Calculations on Pt₃Cu₄Sn (C2/m) (on the lattice of Pt3Pd4Sn) with r2SCAN+rVV10 yield a calculated band gap of 0.0 eV.

With HSE06, we obtain for Au₃Mg₄ (I4/mmm) (+3.6% biaxial strain in the (110) plane) a volume of 20 Å³/atom.

Calculations on Nb4Au (Fmmm) (+1.2% uniaxial strain along [001]) with r2SCAN yield a longest distance from Au to its first shell of neighbours of 3.418 Å and a mean transverse strain of -0.442 %.

With r2SCAN, we obtain for MgTiPt₄Ga₂ (Amm2) a formation energy of -0.8 eV/atom.

With HSE06, we obtain for FrKAlAgCl₆ (F4̄3m) a calculated band gap of 3.8 eV.

Measurements on unstrained PtTe2 (P-3m1) find a volume of 24.43 Å³/atom (diffraction). Calculations on moncheite (PtTe₂) (+1% biaxial strain in the (0001) plane) with PET-OMat-S (machine-learned potential) yield a volume of 26 Å³/atom.

Calculations on Fe₄CoPd₂Ni (I4/mmm) (+2.4% biaxial strain in the (001) plane, other dimensions held) with LDA yield a magnetic moment of 1.7 μB/atom.

With PBEsol, we obtain for Mo₆W₅Ru (Immm) (on the lattice of Ta6W5Ru) a density of states within about 0.4 eV of the Fermi level of 0.815 states/eV per atom.

Calculations on HfZrTi₂V₂Ru₂ (P4̄m2) with MS-PBEl (remark: doubtful: it includes the strain energy of another functional's geometry) yield a formation energy of -0.4 eV/atom.

With PBEsol, we obtain for MnCo₃Al₂Ga₂ (P4/mmm) (P4/mmm order with 17% unlike pairs) a magnetic moment of 0.3 μB/atom.

With r2SCAN, we obtain for Li₂MgBr₄ (Cmmm) (-0.8% uniaxial strain along [010]) an energy relative to the unstrained cell of 0.142 meV/atom and a uniaxial stress, positive in tension of -0.251 GPa.

With HSE12s, we obtain for ScAuGa (P6̄2m) a volume of 18 Å³/atom.

Calculations on Hf₃Pt₄Ge₄ (Immm) with r2SCAN yield a calculated band gap of 0.0 eV.

Calculations on TaMo8 (I4/mmm) (at 6 GPa) with MACE-MPA-0 (machine-learned potential) yield a volume of 16 Å³/atom.

With N12, we obtain for K2ZrTaS6 (Fm-3m) a Poisson's ratio (Hill average) of 0.285, a longitudinal speed of sound in a polycrystal of 5.798 km/s, a transverse speed of sound in a polycrystal of 3.178 km/s and an elastic Debye temperature of 369.6 K.

With PBEsol, we obtain for In₈P₃Sb₅ (Cm) (Cm order with 46% unlike pairs) a formation energy of -0.1 eV/atom.

Calculations on HgCd₂Te₃ (Imm2) with Stillinger-Weber (force field) yield a volume of 34 Å³/atom.

Calculations on NbMnIn (P6₃/mmc) with LDA (remark: doubtful) yield a spin polarisation near the Fermi level of -31.14 %.

With r2SCAN+rVV10, we obtain for AgCu₂Al₄ (R3̄m) (at 8 GPa) a density of states within about 0.2 eV of the Fermi level of 0.255 states/eV per atom.

In experiments on unstrained SiO2 (P1), the volume is 14.74 Å³/atom (diffraction). With PET-OMat-S+D3(BJ) (machine-learned potential), we obtain for SiO₂ (P1) (+2% uniaxial strain along [100]) a volume of 17 Å³/atom.

Calculations on ZrTiIr₄Cu₂ (P4/mmm) (-1% biaxial strain in the (100) plane) with r2SCAN yield a density of states within about 0.4 eV of the Fermi level of 0.716 states/eV per atom, an energy relative to the unstrained cell of 3.299 meV/atom and a mean in-plane stress, positive in tension of -3.533 GPa.

Calculations on orthorhombic BaCu₂Se₂ with r2SCAN yield a median energy of the optical transitions of 4.291 eV.

With HSE06, we obtain for AsTaO4 (Cmc21) a calculated band gap of 4.1 eV.

Calculations on WMoRu₂ (P4/mmm) with rMS-RPBEl yield a volume of 15 Å³/atom.

With PET-OMAD-S (machine-learned potential), we obtain for Sc₂PdSi₂ (C2/m) (+2.4% uniaxial strain along [001], other dimensions held) an energy relative to the unstrained cell of 5.340 meV/atom and a uniaxial stress, positive in tension of 4.109 GPa.

Calculations on Eu₃Sn₂Se₂Te₃ (C2/m) with PBEsol (remark: without LO-TO splitting) yield a highest zone-center phonon of 138 cm-1.

Calculations on Rb2LaInO4 (P2/m) (on the lattice of Rb2LaYO4) with HSE06 yield an electron effective mass of 0.33 m_e.

Calculations on Si3C2Sn (P3m1) with MACE-MPA-0 (machine-learned potential) yield a formation energy of 0.4 eV/atom.

Calculations on Al4N3P (Amm2) with r2SCAN yield a density of states within about 0.2 eV of the Fermi level of 0.026 states/eV per atom, a shear modulus (Hill average) of 89.99 GPa, a Young's modulus (Hill average) of 226.9 GPa, a Poisson's ratio (Hill average) of 0.261, a Vickers hardness (empirical estimate) of 13.59 GPa and a longitudinal speed of sound in a polycrystal of 9.659 km/s.

With r2SCAN, we obtain for W₂CoPt₂Ni (P4mm) an elastic constant C13 of 213.3 GPa, an elastic constant C33 of 368.2 GPa, an elastic constant C44 of 162.6 GPa, a largest spin moment on one atom of 2.036 μB, a Poisson's ratio (Hill average) of 0.292 and a longitudinal speed of sound in a polycrystal of 4.961 km/s.

Calculations on Fe₅Pt₄Mn (Pmmm) with PBEsol yield a density of 14.27 g/cm³, a mean distance to the nearest neighbour of 2.579 Å, a lattice constant a of 2.668 Å, a lattice constant b of 3.655 Å, a lattice constant c of 13.30 Å and a mean distance from the Mn site to its 12 nearest neighbours of 2.588 Å.

Calculations on Au5Ag4Sb (P3m1) (at 8 GPa) with SOGGA yield a calculated band gap of 0.0 eV.